Simulation summary

evGW@r2SCAN run on Sc5In2AlN8 (space group C222), neutral Al-on-In antisite, 48-atom cell finished: calculated maximum bandgap in the neighbourhood of the Fermi energy = 2.211 eV, calculated highest occupied to lowest unoccupied eigenvalue gap = 2.211 eV
HISS run on alpha-Cu3V2O8 (space group P-1, no. 2), B incorporated on the Cu sublattice (5-fold site), site fraction 1/6 (remark: doubtful) finished: calculated maximum bandgap in the neighbourhood of the Fermi energy = 2.187 eV; vs expt.: undoped Cu3V2O8 (P-1): band gap = 2.18 eV (powder, diffuse reflectance)
DFT-HSE06 run on Rb2NaLiTe2 (space group P-4m2, no. 115), Sb incorporated on the Te sublattice, site fraction 1/8 finished: calculated maximum bandgap in the neighbourhood of the Fermi energy = 1.289 eV, calculated highest occupied to lowest unoccupied eigenvalue gap = 0.818 eV, cell spin magnetic moment = 1 μ_B, maximum local spin moment = 0.464 μ_B
DFT-HSE06 run on Mg2Zn2STe3 (space group Pm), neutral Zn vacancy (site 2 of 2), 32-atom cell finished: calculated maximum bandgap in the neighbourhood of the Fermi energy = 2.010 eV, calculated highest occupied to lowest unoccupied eigenvalue gap = 0.145 eV, maximum local spin moment = 0.317 μ_B
DFT-PBEsol run on wurtzite-stannite Cu2ZnGeS4, Ga incorporated on the Ge sublattice, site fraction 1/4 finished: calculated maximum bandgap in the neighbourhood of the Fermi energy = 0.600 eV, calculated highest occupied to lowest unoccupied eigenvalue gap = 0.000 eV; vs expt.: undoped Cu2ZnGeS4 (orthorhombic, Pmn21): band gap = 2.1 eV
rVV10 run on SeS (space group P1, no. 1) finished: calculated maximum bandgap in the neighbourhood of the Fermi energy = 1.093 eV, calculated highest occupied to lowest unoccupied eigenvalue gap = 1.093 eV
EV93 run on Li9NS3 (space group Pm-3m), neutral He interstitial, 52-atom cell finished: calculated maximum bandgap in the neighbourhood of the Fermi energy = 2.886 eV, calculated highest occupied to lowest unoccupied eigenvalue gap = 2.886 eV
DFT-HSE06 run on In2Ga3As2Sb3 (space group Cm, no. 8) finished: calculated maximum bandgap in the neighbourhood of the Fermi energy = 0.334 eV, calculated highest occupied to lowest unoccupied eigenvalue gap = 0.334 eV
DFT-HSE06 run on CsKS (space group P4/nmm, no. 129), neutral O interstitial, 24 atoms per supercell finished: calculated maximum bandgap in the neighbourhood of the Fermi energy = 3.273 eV, calculated highest occupied to lowest unoccupied eigenvalue gap = 3.273 eV
PBE0 run on Cu6MnWSe8 (space group P-4m2), neutral Se interstitial, 32-atom cell finished: calculated maximum bandgap in the neighbourhood of the Fermi energy = 0.558 eV, calculated highest occupied to lowest unoccupied eigenvalue gap = 0.558 eV, cell spin magnetic moment = 6 μ_B, maximum local spin moment = 4.098 μ_B
DFT-HSE06 run on In2AlN3 (space group R3, no. 146) finished: calculated maximum bandgap in the neighbourhood of the Fermi energy = 1.742 eV, calculated highest occupied to lowest unoccupied eigenvalue gap = 1.742 eV
DFT-HSE06 run on HfSiC2 (space group P3m1, no. 156) finished: calculated maximum bandgap in the neighbourhood of the Fermi energy = 1.423 eV, calculated highest occupied to lowest unoccupied eigenvalue gap = 1.423 eV